First-principles data

[r2SCAN meta-GGA] C2 Ir1 V4 (Cmcm): density = 8.83 g/cm³, energy above competing phases = 99 meV/atom, cohesive energy = 6.40 eV/atom, states at Fermi level = 0.65 per eV per atom
[r2SCAN+rVV10] Ag2CdSiTeS3 (Cm): net moment = 0.00 μB per atom
[r2SCAN+rVV10] 2H-tantalum disulphide: exfoliation energy = 22.6 meV/Å², exfoliation energy without the dispersion term = 4.54 meV/Å²
[HSE06 hybrid DFT] Ag2 Ge1 Mg1 O4 (I-4): calculated least direct gap = 2.21 eV, density = 5.63 g/cm³, energy above competing phases = 20 meV/atom
[r2SCAN meta-GGA] Ag1 Cu7 Ga8 O16 (20-1) surface (C2/m): surface energy = 0.84 J/m²
[DFT-LDA] Al4 C4 Hf1 (P-3m1): volume = 11.3 Å³ per atom
[r2SCAN+rVV10] Se4 Tl3 V1 (I-43m): net moment = 0.00 μB per atom
[r2SCAN meta-GGA] Ge3 Nb1 Ta4 (310) surface (I4/mcm): surface energy = 2.22 J/m²
[r2SCAN meta-GGA] BaAl2Ti2O8 (P-3): energy of formation = -3.32 eV per atom
[r2SCAN+rVV10] Au1 Na2 Sb2 (C2/m): elongation of the equilibrium shape = 1.16, flatness of the equilibrium shape = 1.127, share of the equilibrium shape on its main form of face = 14 %, mean surface energy of the equilibrium shape = 0.50 J/m², formation energy of a 5 nm particle = -0.295 eV per atom, sphericity of the equilibrium shape = 0.95
[r2SCAN meta-GGA] perovskite praseodymium orthogallate: energy of formation = -2.91 eV per atom
[HSE06 hybrid DFT] Ba24 O60 Sb1 Sc23 (Pm): calculated band gap = 3.03 eV
[py-sc-fermi, on r2SCAN's energies with HSE06's band edges] Ca1 Ge1 Sr1 (Pnma): log10 of the free electrons per cm³ at 300 K = 20.0, Fermi level at 300 K, below the conduction-band bottom = -0.18 eV, log10 of the dissolved donor atoms per cm³ = 20.0
[HSE06+D3] MgSb2Te4 (R-3m): volume = 28.9 Å³ per atom
[r2SCAN meta-GGA] Hf3 N2 Si1 (P63/mmc): volume = 13.7 Å³ per atom
[HSE06 hybrid DFT] In4Se3 (Pnnm): calculated band gap = 0.69 eV [expt.: band gap 0.62 eV (optical measurement)]
[r2SCAN meta-GGA] Ca3 Ga1 O1 (110) surface (Pm-3m): surface energy = 1.05 J/m²
[r2SCAN meta-GGA] Cu1 Nb1 Pt2 (Pmmn): density = 15.27 g/cm³, energy above competing phases = -27 meV/atom, cohesive energy = 6.03 eV/atom, states at Fermi level = 0.42 per eV per atom
[HSE06 hybrid DFT] Lu3Ga5O12 (Ia-3d): least vertical distance from the electrons' band to the next, near its edge, in HSE06, up to 5 eV = 1.61 eV
[r2SCAN+rVV10] Mg4 N4 V1 (P-1): net moment = 0.00 μB per atom
[r2SCAN meta-GGA] Ca2 O8 V3 (C2/m): volume = 12.0 Å³ per atom
[r2SCAN, against HSE06's band edges] lutetium orthoaluminate perovskite, point defect F_i: defect's donor level, below the conduction-band bottom = 5.09 eV, defect's deepest level, from the nearer band edge = 2.66 eV, defect's acceptor level, above the valence-band top = 2.66 eV
[optB86b-vdW] As2TeSe2 (R-3m): calculated band gap = 0.11 eV [expt.: As2TeSe2 (amorphous): optical gap 1.01 eV (optical absorption edge)]
[r2SCAN meta-GGA] calcium monoaluminate-II, point defect N_i: change of the cell's net moment with one N atom added = 1 μB
[r2SCAN meta-GGA] Hf3TaGa2 (Fmm2), (001) surface: surface energy = 2.47 J/m²
[r2SCAN meta-GGA] Hf1 O6 Zr2 (Pnnm): net moment = 0.00 μB per atom
[r2SCAN meta-GGA] As3 Sc4 Se1 (Cmmm): bulk modulus = 92 GPa
[r2SCAN+rVV10] Ba1 Cu1 Sb1 (P63/mmc): elongation of the equilibrium shape = 1.07, flatness of the equilibrium shape = 1, share of the equilibrium shape on its main form of face = 40 %, mean surface energy of the equilibrium shape = 0.778 J/m², formation energy of a 5 nm particle = -0.662 eV per atom, sphericity of the equilibrium shape = 0.95
[r2SCAN meta-GGA] Cu3 Se2 Te2 V1 (Cmm2) (remark: no self-trapped carrier was found): electron self-trapping energy = 0.00 eV
[r2SCAN meta-GGA] Ac1 Hf2 N3 (P-3m1): energy of formation = -1.69 eV per atom
[r2SCAN+rVV10] B4 C16 Fe1 N16 Zn1 (P-3m1): shear modulus = 9 GPa, Young's modulus = 24 GPa
[r2SCAN+D4] F30 Mo1 O6 Te6 (P-1): bulk modulus = 13 GPa